Calculated properties

Ge1 Pt2 Se2 Sn1 in P21 by PBEsol => volume per atom 19.4 A^3/atom
MgAl2O4 spinel in Fd-3m, -0.5% biaxial strain in the (110) plane by HSE06 => volume per atom 9.4 A^3/atom [measured: unstrained MgAl2O4 (Fd-3m): volume = 9.87 Å³/atom (diffraction)]